DFT results

Calculations on CoPd intermetallic [P3m1, trigonal] (spins ferromagnetic) with WC yield a DOS near EF (about ±0.2 eV) of 1.211 states/eV per atom, a spin polarisation in the vicinity of the Fermi level of -63.16 % and a maximum local spin moment of 2.022 Bohr magnetons. Experiment gives Co0.5Pd0.5 (alloy, Fm-3m) an ordered moment of 1.97 μB (for Co, magnetic diffuse neutron scattering).
Calculations on FeZnAsCl [Cm] (+2.4% biaxial strain in the (001) plane) with DFT (PBE) yield a maximum local spin moment of 3.072 Bohr magnetons.
With PET-MAD-S 1.6 (machine-learned potential), we obtain for the manganese ruthenium phosphide MnRuP₂ [P2₁/m, monoclinic] (-3% biaxial strain in the (100) plane) a volume of 11.7 Å3/atom.
With HSE06@PBE, we obtain for the barium bismuth tantalum oxide Ba₂BiTaO₆ [I4/m, tetragonal] (+2.4% uniaxial strain along [001]) a computed direct band gap of 3.815 eV. In experiments on Ba2BiTaO6 (R-3), the band gap is 3.2 eV (film, 40 nm, optical absorption).